| crystal | space group | case | method | remark | result | measured |
|---|---|---|---|---|---|---|
| MnAl2TiO6 | R3, rhombohedral | biaxial ε_∥ = +0.5%, (0001) plane | HSE06 | not the ground state | net magnetic moment μ 0.5 μB per atom | - |
| HfAg5 | P4/mmm, tetragonal | - | TPSS | - | ΔE_f 0.0 eV/atom | - |
| CuAgGa4As2Te4 | C222, orthorhombic | at p = 2 GPa | r2SCAN | - | cell volume per atom 26 Å3/atom | - |
| K2CdSnI6 | R3, rhombohedral | - | GW (G0W0@r2SCAN) | - | calculated minimum direct band gap 2.936 eV | - |
| ScIrCoGe | F-43m | on the lattice of ScIrCoSn | PBEsol | - | net magnetic moment μ 0.3 μB per atom | - |
| Li4Ga2Al2Se3S5 | P1 | - | PET-MAD-S 1.6+D3(BJ) (machine-learned potential) | - | lowest zone-center optical phonon frequency (negative if imaginary) 67.57 cm^-1 | - |
| GaSe | P63/mmc, hexagonal | - | HSE06 | doubtful: it includes the strain energy of another functional's geometry | ΔE_f -0.3 eV/atom | GaSe (phase not stated): formation enthalpy = -146.4 kJ/mol (298 K) |
| GeSc2Se4 | - | two-dimensional crystal | r2SCAN+rVV10 | doubtful | EA 5.0 eV | - |
| Na2AlNiO4 | P2/m, monoclinic | at p = 6 GPa | PBEsol | not the ground state | largest atomic spin magnetic moment 0.756 μ_B | - |
| Fe3Al4 | C2/m, monoclinic | - | PBEsol | - | net magnetic moment μ 0.0 μB per atom | - |
| Rb2Sn2SbBi | P3m1, trigonal | - | PBEsol | - | bulk modulus 22 GPa | - |
| AlB2-type HfB2 | P6/mmm | +1% uniaxial strain along [0001] | r2SCAN | - | cell volume per atom 10 Å3/atom | unstrained HfB2 (P6/mmm): volume = 9.90 Å³/atom (diffraction) |
| HfNi2Al5 | I4/mmm | - | PET-OMat-S (machine-learned potential) | - | ΔE_f -0.5 eV/atom | - |
| Ba2NiWO6 | Fm-3m | - | PBEsol | - | isotropic Poisson ratio (VRH) 0.284; polycrystalline longitudinal elastic wave velocity v_l 5.595 km s⁻¹; polycrystalline transverse sound velocity 3.074 km s⁻¹; elastic-constant Debye temperature T_D 435.6 K | - |
| Ca2SiS4 | P21/m, monoclinic | - | HSE06 | - | cell length a 6.449 Å; lattice constant b 6.600 Å; unit cell dimension c 7.728 Å; D_calc 2.505 g/cm^3; mean nearest-neighbor separation 2.315 Å; β (conventional cell) 107.6 degrees | - |
| La2Sc4Sb2S | Cm, monoclinic | lattice fixed to that of La2Sc4As2S | r2SCAN+D3(BJ) | - | electronic density of states near the Fermi level (within about 0.2 eV) 0.812 states/eV per atom | - |
| TiNbAl6 | Cmme, orthorhombic | - | LDA (VWN) | - | electronic density of states near the Fermi level (within about 0.4 eV) 0.317 states/eV per atom | - |
| Mg7S2Se2Te3 | R3m, rhombohedral | - | r2SCAN | - | ΔE_f -1.3 eV/atom | - |
| TiCo | Pnma, orthorhombic | - | LDA (VWN) | - | electronic density of states near the Fermi level (within about 0.2 eV) 0.864 states/eV per atom | - |
| C6H8Br2N2Ni | P2/c | on the lattice of C6H8Cl2N2Ni | rev-vdW-DF2 | - | calculated minimum direct band gap 0.707 eV | - |
| Mn3Pt4Cu | P4/mmm, tetragonal | - | PBEsol | not the ground state | D_calc 14.94 g/cm^3; mean nearest-neighbor separation 2.649 Å; cell length a 2.830 Å; unit cell dimension c 14.00 Å; Mn-site bond length averaged over the 12 nearest neighbours 2.722 Å | - |
| Sr3Al2Cd4 | C2/m, monoclinic | - | PET-OMat-S (machine-learned potential) | - | ΔE_f -0.3 eV/atom | - |
| MnCo4Te6 | R-3, rhombohedral | - | PBEsol | not the ground state | cell volume per atom 19 Å3/atom | - |
| CaIrO3 | P6322, hexagonal | biaxial ε_∥ = +1.5%, (0001) plane | CHGNet 0.3.0 (machine-learned potential) | - | strain energy per atom 1.547 meV per atom; direction-averaged in-plane stress σ_ip (positive for tension) 0.637 GPa | - |